At the DFT (PBE) level, a 2D slab of PtZrTiS6 (fixed HfZrTiS6 cell) shows a conduction-band effective mass of 1.09 m_0.

At the PET-OMat-S (machine-learned potential) level, TiSi2C3 [P3m1] (+2% uniaxial strain along [0001]) shows a strain energy of 4.929 meV/atom and a uniaxial normal stress (compression negative) of 7.061 GPa.

According to DFT (PBEsol), orthorhombic Fe3Ga3N4Cl4 [Imm2, orthorhombic] has a ΔHf of -0.28 eV atom⁻¹.

At the GFN1-xTB (tight binding) level, a 2D slab of PbSe (lead(II) selenide) (both in-plane lattice constants changed by +4.8%) shows a lowest Γ-point phonon frequency excluding acoustic modes (imaginary reported as negative) of -87.31 1/cm.

According to DFT (PBEsol), rhombohedral TaWMoN3 [R3, rhombohedral] (+3% equibiaxial strain in (0001)) has a cell volume per atom of 10.7 Å³ per atom.

At the SevenNet-l3i5 (machine-learned potential) level, hexagonal GdYTe2 [P-6m2, hexagonal] shows a ΔHf of -1.38 eV atom⁻¹.

At the r2SCAN+rVV10 level, α-molybdenum(IV) telluride (under uniaxial strain of +1.2% in the [1-100] direction) (remark: without LO-TO splitting) shows a highest phonon wavenumber at q = 0 (without LO–TO splitting) of 292 1/cm. When unstrained MoTe2 (P63/mmc) is measured, the highest zone-centre phonon is 290 cm⁻¹ (micro-Raman).

At the DFT (r2SCAN) level, AlGa2N3 [P3m1] shows a shear modulus (VRH average) of 118.4 GPa, an E_Hill of 297.2 GPa, an elastic stiffness coefficient c11 of 401.9 GPa, an elastic stiffness coefficient c12 of 120.4 GPa and an elastic stiffness coefficient c13 of 86.49 GPa.